DFT results

1. fcc Ru, -0.5% (111) biaxial strain: DFT-LDA volume per atom 13.1 Å3/atom [observed: unstrained Ru (P63/mmc): volume = 13.57 Å³/atom (diffraction)]
2. C5H13Cl3N2Zn [P21], at 2 GPa: r²SCAN+D3(BJ) volume per atom 9.7 Å3/atom [observed: C5H13Cl3N2Zn (P21) at ambient pressure: volume = 11.21 Å³/atom (293 K, diffraction)]
3. rhombohedral ReSnF₆ [R3̄]: HSE06 hybrid DFT directionally averaged hole effective mass (harmonic mean) 2.477 m_e, largest on-site spin moment 2.698 μ_B
4. cubic CSe₂ [Pa3̄]: rVV10 B0 10 GPa
5. orthorhombic ordered Sn₀.₂₅Ge₀.₃₇₅Si₀.₃₇₅ [Amm2]: r2SCAN meta-GGA ΔEf 0.11 eV per atom
6. tetragonal Al₄SnRhSc [P4/mmm]: SOGGA DOS near EF (about ±0.2 eV) 0.341 states/eV per atom
7. orthorhombic N [Immm], 3 GPa: HSE06+D3 theoretical electronic band gap 8.82 eV [observed: N2 (Pa-3): optical gap = 8.5 eV (film, 6 K, VUV absorption)]
8. rhombohedral Hg₂CdS₂Se [R3m], -2.25% (0001) biaxial strain: Stillinger-Weber (force field) strain energy 9.701 meV atom⁻¹, half-trace of the in-plane stress tensor (compression negative) -2.716 GPa